Calculated properties

When a (100) slab of W<sub>4</sub>Mo (C2/m) (6.4 Å film) is calculated with GGA-PBEsol, the surface formation energy is 3.96 J m⁻².

In the lab, bulk Al2O3 (corundum (alpha), R-3c) shows an optical gap of 8.8 eV (300 K, optical spectroscopy). When a (11-20) slab of Al<sub>2</sub>O<sub>3</sub> (aluminum oxide) (R3m) (9.1 Å film) is calculated with GGA-PBE, the computed min. direct gap is 3.567 eV.

When Pb<sub>2</sub>SSe (R3m) is calculated with DFT-LDA, the cell parameter a is 4.208 Å, the length of lattice vector c is 20.61 Å, the theoretical density is 8.283 g cm⁻³, the average nearest-neighbor distance is 2.953 Å and the minimum nearest-neighbour distance is 2.929 Å.

We ran GGA-PBE on a (10-10) slab of Hf<sub>2</sub>S (dihafnium sulfide) (P6<sub>3</sub>/mmc) (8.8 Å film) and found that its electron work function is 3.94 eV.